First-principles data

At the SCAN level, an ultrathin sheet of PbSnO$_2$ (space group P4/nmm) (4L) shows a calculated E$_g$^dir of 1.881 eV. At the DFT-PBEsol level, the (100) HgZn$_2$Se$_3$ surface (space group Imm2) (thickness t = 4.1 Å) shows an electron affinity of 3.78 eV. According to DFT-PBEsol, CuNbO$_3$ (space group R-3c) has a calculated E$_g$^dir of 0.399 eV. When CuNbO3 (C2/m) is measured, the smallest direct gap is 2.09 eV (powder, diffuse reflectance). At the MACE-MPA-0 (machine-learned potential) level, TiInO3 (space group R3c) shows a K$_0$ of 156 GPa. At the DFT (r2SCAN) level, a bismuth atom occupying a zirconium lattice site (Bi$_{\mathrm{Zr}}$) (site 1 of 2) in HfZr$_3$N$_4$ (space group Pmmm) (with 8.33% bismuth) shows a D(E) averaged from about 0.4 eV below to about 0.4 eV above E$_F$ of 0.294 states/eV per atom. At the SevenNet-0 (machine-learned potential) level, Ba$_2$ZrTiO$_6$ (space group P4/mmm) shows an average volume per atom of 14.3 Å³ per atom. At the DFT-PBE level, the (10-10) facet of cadmoselite (cadmium selenide) (thickness t = 7.4 Å) (remark: doubtful: it includes the strain energy of another functional's geometry) shows a surface energy per unit area of 0.23 J/m². At the DFT (LDA) level, an ultrathin sheet of PtTe (space group R-3m) (1-layer) shows a vacuum work function of 4.83 eV. At the DFT-PBE level, the (100) FeCo$_4$ surface (space group C2/m) (thickness t = 7.1 Å) (remark: doubtful: it includes the strain energy of another functional's geometry) shows a surface energy per unit area of 2.84 J/m². According to DFT-PBEsol, the (10-11) Ta$_2$VN$_3$ surface (space group P-62m) (thickness t = 7.2 Å) has a vacuum work function of 3.95 eV. At the vdW-DF-cx level, titania(B) (space group C2/m) shows an average volume per atom of 12.0 Å³ per atom. Experimentally, TiO2 (P42/mnm) has a volume of 10.40 Å³/atom (diffraction). According to HSE06@PBE, the (10-10) hexagonal gallium(III) nitride surface (thickness t = 11.2 Å) has an ionization energy of 6.53 eV. Experimentally, GaN (P63mc) has an ionisation energy of 7.5 eV (p-type; sum of electron affinity and band gap).